DFT results

PBE predicts that trigonal ordered In0.5Al0.5N [P3m1, No. 156] (+1% biaxial strain in the (0001) plane) has a lattice strain perpendicular to the (0001) planes of -0.545 %.

PET-OMat-S (machine-learned potential) gives K3BaSe2Cl [P4/mmm] a Hill-averaged shear modulus GH of 6.82 GPa, a VRH-averaged elastic modulus E of 18.22 GPa, an elastic modulus C11 of 41.57 GPa, an elastic modulus C12 of 7.62 GPa, an elastic modulus C13 of 4.60 GPa and an elastic modulus C33 of 49.02 GPa.

PBE gives orthorhombic B2Co3Pd [Fmm2, No. 42] (spins ferromagnetic) a computed band gap Eg of 0.00 eV.

PET-MAD-S 1.6 (machine-learned potential) predicts that tetragonal ordered Ge0.5Si2.5N4 [I-4, No. 82] (+2.25% biaxial strain in the (100) plane) has a strain energy Es of 11.13 meV/atom and a ⟨σ∥⟩ (tension positive) of 8.135 GPa.

PBEsol predicts that WMo2 [Fmmm] (-2% uniaxial strain along [001]) has an average volume per atom of 15.4 Å^3/atom.

LDA gives tetragonal BiLi2O6Sb [P4/m, No. 83] a heat of formation of -1.53 eV per atom.

r²SCAN gives HfV2H4 [I41/a] (-1.5% biaxial strain in the (001) plane) a cell length a of 5.310 angstrom, a length of lattice vector c of 7.929 angstrom, a mass per unit volume of 8.451 g/cm³, an average nearest-neighbor distance of 1.820 angstrom, a shortest V nearest-neighbour distance of 1.788 angstrom and a longest V bond length in the first coordination shell of 1.812 angstrom.

LDA predicts that tetragonal ordered Hf0.5Zr0.5O2 [P-4m2, No. 115] has an average volume per atom of 10.7 Å^3/atom.

optB86b-vdW gives a two-dimensional structure of Bi4GeSnTe8 (+2% uniaxial strain in its plane, at right angles to a shortest lattice vector) (remark: doubtful: the k-points may have missed a band edge, or a crossing of bands) an ionization potential (IP) of 5.28 eV.

PBEsol gives monoclinic germanium dioxide [C2/c, No. 15] (remark: doubtful) a hole effective mass mh* harmonically averaged over directions of 5.372 m_0.

SCAN gives monoclinic ordered TiSi0.625Ge0.375 [Pm, No. 6] (+2% biaxial strain in the (001) plane) an average DOS within approximately ±0.4 eV of the Fermi level of 0.541 states/eV per atom.

PBE gives hexagonal BaI2PY [P-6m2, No. 187] (at 6 GPa) a hole effective mass mh* harmonically averaged over directions of 0.185 m_0.

r²SCAN predicts that MgZnSc4O8 [F-43m] (on the lattice of MgZnIn4O8) has a me* of 0.53 m_0.

PBEsol gives trigonal Cu3Se2Te [P3m1, No. 156] (-1% biaxial strain in the (0001) plane) an average volume per atom of 20.1 Å^3/atom.

PET-OMAD-S (machine-learned potential) gives HfNbB2 [Pmn21] a bulk modulus K of 204 GPa.

PBEsol gives D019 Fe3Sn [P63/mmc, No. 194] (spins ferromagnetic) a magnetic moment per atom of 1.72 μB per atom. As measured, Fe3Sn (P63/mmc) has a net moment of 1.7 μB/atom (at 2 K, by SQUID magnetometry, on a single crystal).

PBEsol predicts that BaSc2SnO6 [P4/mmm] has a heat of formation of -2.44 eV per atom.

HSE06@PBE gives monoclinic BiCsP2Se6 [P21, No. 4] a computed minimum direct band gap of 2.807 eV.

LDA predicts that monoclinic Cd3O8Sn3Zn2 [C2, No. 5] has a hole effective mass mh* harmonically averaged over directions of 0.853 m_0.

PBEsol predicts that cubic Mg4O8SiSn [F-43m, No. 216] has an average volume per atom of 10.4 Å^3/atom.

PBE predicts that hexagonal SbTa [P63/mmc, No. 194] (remark: without LO-TO splitting) has a highest-frequency Γ mode without LO–TO splitting of 166 cm⁻¹.

PBE+D3 gives tetragonal ordered Cd0.5Hg0.5I2 [P-4m2, No. 115] (remark: doubtful: it includes the strain energy of another functional's geometry) a heat of formation of -0.69 eV per atom.

PBEsol predicts that tetragonal Co2FeNi [P4/mmm, No. 123] (+2.4% biaxial strain in the (001) plane) has an average DOS within approximately ±0.2 eV of the Fermi level of 1.128 states/eV per atom, a Fermi-surface average of vF of 2.817 10⁵ m/s, a spin polarization near the Fermi level of -63.59 %, a maximum atom-resolved spin moment of 2.418 μ_B, a strain energy Es of 9.958 meV/atom and a ⟨σ∥⟩ (tension positive) of 6.008 GPa.

r²SCAN gives orthorhombic N2TiVW2 [C222, No. 21] an average DOS within approximately ±0.4 eV of the Fermi level of 0.406 states/eV per atom and an energy relative to the Imm2 ordering of -3.286 meV/atom.